Nb4Ag (Fmmm)
functional: MS2
calculated band gap: 0.00 eV

C2H4N2S2 (P21/c)
functional: TASK
calculated band gap: 3.00 eV

ordered BaAl0.5Ga0.5SnH (P3m1), [0001] axis strained uniaxially by +0.75%
functional: PET-OMAD-S (machine-learned potential)
energy relative to the unstrained cell: 0.138 meV/atom
uniaxial stress, positive in tension: 0.257 GPa

Ti2Br5Cl (Amm2), on the lattice of Zr2Br5Cl
functional: HISS
largest spin moment on one atom: 0.888 μB

TiMo3W2PtCu (Pm)
functional: PET-OMat-S (machine-learned potential)
shear modulus (Hill average): 71.50 GPa
Young's modulus (Hill average): 193.7 GPa
Poisson's ratio (Hill average): 0.354
longitudinal speed of sound in a polycrystal: 4.949 km/s
transverse speed of sound in a polycrystal: 2.350 km/s
elastic Debye temperature: 316.2 K

Ag12Sn2BiAs (I4/mmm)
functional: r2SCAN
volume: 18.9 Å³/atom

Lu6TaO12 (R-3), ε_biax = -3% in the (0001) plane
functional: PET-OMat-S (machine-learned potential)
energy relative to the unstrained cell: 25.05 meV/atom
mean in-plane stress, positive in tension: -10.96 GPa

ordered AlP0.4As0.2Sb0.4 (Imm2), P = 1.5 GPa
functional: HSE06
calculated band gap: 1.52 eV

Fe5CoPd2Ni2 (P4/mmm)
functional: PBEsol+DMFT
calculated band gap: 0.00 eV

γ′-tetracobalt nitride
functional: PBEsol+SOC
density of states within about 0.2 eV of the Fermi level: 1.359 states/eV per atom
largest spin moment on one atom: 1.902 μB
largest orbital moment on one atom, in size: 0.147 μB
measured: Co4N (Pm-3m): ordered moment 1.43 μB (film, for Co, 300 K, XMCD)

FeNi5Al (P4/mmm)
functional: PET-OMat-S (machine-learned potential)
remark: not the ground state
elastic Debye temperature: 421.7 K

La6SbBi5 (C2/m)
functional: vdW-DF
calculated band gap: 0.00 eV